Compound  Symmetry  System  Functional  Remark  Result  expt.
rhombohedral ZnMg5Te3Se3  R3  -  PBEsol  -  elastic Debye temperature 206.6 K  -
VCo5  Cmmm  -  r2SCAN  doubtful  lowest optical phonon at the zone centre (negative if imaginary) 175.4 cm⁻¹  -
ZrP2O6F2  P-3m1  +2% biaxial strain in the (0001) plane  HSE06+D3(BJ)  without LO-TO splitting  highest zone-center phonon frequency 1151 cm⁻¹  -
rhombohedral InGeTe2  R-3m  -  HSE06  -  formation energy -0.2 eV per atom  -
Rb2Ag2ThO4  C2/m  -  PBEsol  -  mean electron effective mass 0.59 electron masses  -
orthorhombic Ca3SeSiC2  Cmmm  -  PBEsol  -  formation energy -0.2 eV per atom  -
tetragonal Hg2STe  P-4m2  (001) plane strained biaxially by +3%  r2SCAN+rVV10  -  volume 31 Å³ per atom  -
tetragonal ZnK2O2  I4/mmm  -  LDA  -  volume 18 Å³ per atom  -
rhombohedral ZrBaS3  R-3c  -  HSE06  -  theoretical smallest direct gap 1.729 eV  ZrBaS3 (distorted perovskite, Pnma): band gap = 1.7 eV (powder, photoluminescence and diffuse reflectance)
cubic TaW3  Pm-3n  -  HSEsol  -  density of states within about 0.2 eV of the Fermi level 0.547 states/eV per atom  -
BaCuO2  P4/mmm  -  MACE-MPA-0 (machine-learned potential)  -  lowest optical phonon at the zone centre (negative if imaginary) 130.6 cm⁻¹  -
trigonal GeSi7  P3m1  -  GFN1-xTB (tight binding)  -  theoretical band gap 0.4 eV  -